Computed values

[DFT-r2SCAN] LaMn12B6 (C2/m), treated as non-magnetic: volume = 10 Å³/atom
[r²SCAN+rVV10] Bi2O3 (Cm): volume = 18 Å³/atom [observed: Bi2O3 (P-421c): volume = 16.88 Å³/atom (diffraction)]
[r²SCAN+rVV10] GeAsTe (P-3m1): volume = 26 Å³/atom
[DFT-r2SCAN] Lu5Bi3 (P63/mcm): volume = 27 Å³/atom